the gallium aluminum phosphide GaAl7P8 (space group Pm) (uniaxial [010] strain of +2%, laterally clamped) was studied in DFT-PBEsol, where its lowest optical phonon at the zone centre (negative if imaginary) equals 92.35 cm⁻¹, its mean electronic relative permittivity equals 8.689 and its long-wavelength refractive index (mean over directions) equals 2.948.
In experiments on Ge3N4 (Fd-3m), the refractive index is 2.4 (Brillouin scattering combined with laser ultrasonics). Within DFT-PBE, β-Ge3N4 is found to have a lowest optical phonon at the zone centre (negative if imaginary) of 105.2 cm⁻¹, a mean electronic relative permittivity of 5.260 and a long-wavelength refractive index (mean over directions) of 2.293.
Ga4Te2SeS (space group P3m1) (+1.2% biaxial strain parallel to (0001)) was studied in PBE+D3(BJ), where its lowest optical phonon at the zone centre (negative if imaginary) equals 20.94 cm⁻¹.
BiInGa2O6 (space group P-3m1) was studied in SevenNet-0+D3(BJ) (machine-learned potential), where its lowest optical phonon at the zone centre (negative if imaginary) equals 62.01 cm⁻¹.